Simulation summary

ZnGa2S4 [P-42m, tetragonal] / derived from AMSET without the carriers' screening of phonons (r2SCAN's bands fitted to HSE06's, with spin-orbit coupling), and from the phonons' Boltzmann equation (r2SCAN) / peak figure of merit with electrons at 600 K for the lattice scaled from 300 K: 0.028
CsHgBi3 [Cmcm, orthorhombic] / r2SCAN+rVV10 / theoretical band gap: 0.00 eV
orthorhombic ZnGeN2 [Pna21] / hybrid DFT (HSE06) / theoretical band gap: 3.27 eV [experiment: band gap = 3.4 eV (vapor-liquid-solid grown, photoluminescence)]
Sc4ZrO [C2/c, monoclinic] / DFT (r2SCAN) / formation energy: -1.05 eV per atom
La3Mg7In4 [C2/m] / Meep, on r2SCAN+rVV10 / contrast of the mask's dense lines: 93.6 % / mask's difference in best focus between two pitches: 18.5 nm
TaSBr [F-43m, cubic] / DFT (r2SCAN) (remark: the magnetic order is undecided) / largest atomic moment: 0.32 μB / magnetisation: 0.09 T / lead of parallel spins over the best other order: 0.0 meV per magnetic atom
Cs2Ag3In [Pmma] / phonons alone in r2SCAN, at 300 K / mean free path of electrons at 300 K in r2SCAN, with any correction for spin-orbit coupling: 20.3 nm / phonon-limited resistivity at 300 K in r2SCAN, with any correction for spin-orbit coupling: 55.60 μΩ cm
K2S [Fm-3m, cubic] / DFT (r2SCAN) / formation energy: -1.27 eV per atom [experiment: formation enthalpy = -380.6 kJ/mol (powder, 298.15 K, National Bureau of Standards selected value from evaluated thermochemical measurements)]
Li2TiTeO6(102) surface [Pnn2, orthorhombic] / DFT (r2SCAN) (remark: may be polar) / surface energy: 1.15 J/m²
NaCaTiTaO6 [Pc] / DFT (r2SCAN) / formation energy: -3.16 eV per atom
NaBeSb [P63/mmc, hexagonal] / DFT (r2SCAN) / theoretical band gap: 1.21 eV
Hf3SnO8 [P1] / r2SCANh / formation energy: -3.31 eV per atom
CuBe2GaTe4 [I-42m] / derived from AMSET without the carriers' screening of phonons (r2SCAN's bands fitted to HSE06's, with spin-orbit coupling), and from the phonons' Boltzmann equation (r2SCAN) / peak figure of merit with holes at 600 K for the lattice scaled from 300 K: 0.122
Ag2CdSiTe4 [I-4, tetragonal] / HSE06+D3 / theoretical band gap: 1.64 eV
BaFe2O4 [P63, hexagonal] / hybrid DFT (HSE06) / theoretical least direct gap: 4.62 eV
La2Cu2O5 [Pbam, orthorhombic] / r2SCAN+U / bulk modulus: 133 GPa
In3GaP4 [I-42m, tetragonal], temperature: 300 / DFT (r2SCAN) / lattice thermal conductivity in its best direction at 300 K by the Boltzmann equation in r2SCAN: 43.00 W/(m K) / mean lattice thermal conductivity with one isotope of each element at 300 K by the Boltzmann equation in r2SCAN: 42.81 W/(m K) / share of the heat-carrying phonons' scattering that is by four-phonon collisions at 300 K by the Boltzmann equation in r2SCAN: 21.2 % / free path beyond which half of the heat is carried at 300 K by the Boltzmann equation in r2SCAN: 497.8 nm / lattice thermal conductivity along a at 300 K by the Boltzmann equation in r2SCAN: 43.00 W/(m K) / lattice thermal conductivity along b at 300 K by the Boltzmann equation in r2SCAN: 43.00 W/(m K)
CuMnInSe3 [P-4, tetragonal] / r2SCAN+rVV10 / theoretical Kane energy of the transition across the least direct gap: 1.17 eV
CuMg2GaS4 [I-42m, tetragonal] / hybrid DFT (HSE06) / lattice thermal conductivity along a at 300 K by the Boltzmann equation in HSE06: 5.88 W/(m K) / lattice thermal conductivity along b at 300 K by the Boltzmann equation in HSE06: 5.88 W/(m K) / lattice thermal conductivity along c at 300 K by the Boltzmann equation in HSE06: 5.40 W/(m K) / free path beyond which half of the heat is carried at 300 K by the Boltzmann equation in HSE06: 101.0 nm / mean lattice thermal conductivity with one isotope of each element at 300 K by the Boltzmann equation in HSE06: 5.78 W/(m K) / share of the heat-carrying phonons' scattering that is by four-phonon collisions at 300 K by the Boltzmann equation in HSE06: 13.8 %
spinel ZnAl2Se4, temperature: 300, mass of: Se, mass: 32.1 / Boltzmann equation in r2SCAN, with Se's mass set to 32.1 / mean lattice thermal conductivity at 300 K by the Boltzmann equation in r2SCAN, with one element's mass changed: 8.43 W/(m K) / lattice thermal conductivity in its best direction at 300 K by the Boltzmann equation in r2SCAN, with one element's mass changed: 8.43 W/(m K) / lattice thermal conductivity in its worst direction at 300 K by the Boltzmann equation in r2SCAN, with one element's mass changed: 8.43 W/(m K) / ratio of the best direction's lattice thermal conductivity to the worst's at 300 K by the Boltzmann equation in r2SCAN, with one element's mass changed: 1.00 / mean lattice thermal conductivity with one isotope of each element at 300 K by the Boltzmann equation in r2SCAN, with one element's mass changed: 8.55 W/(m K) / mean width of the phonons, as a share of their frequency, at 300 K by the Boltzmann equation in r2SCAN, with one element's mass changed: 1.85 %
NaPrPb [P63/mmc, hexagonal] / DFT (r2SCAN) / formation energy: -0.59 eV per atom
NaTlO2 [R-3m, rhombohedral], spin polarisation off / r2SCAN+U / density: 8.02 g/cm³
Ta3Zn3N(211) surface [Fd-3m, cubic] / DFT (r2SCAN) / surface energy: 2.26 J/m²
3R-AgInO2 / DFT (r2SCAN) / shear modulus: 32 GPa / Young's modulus: 88 GPa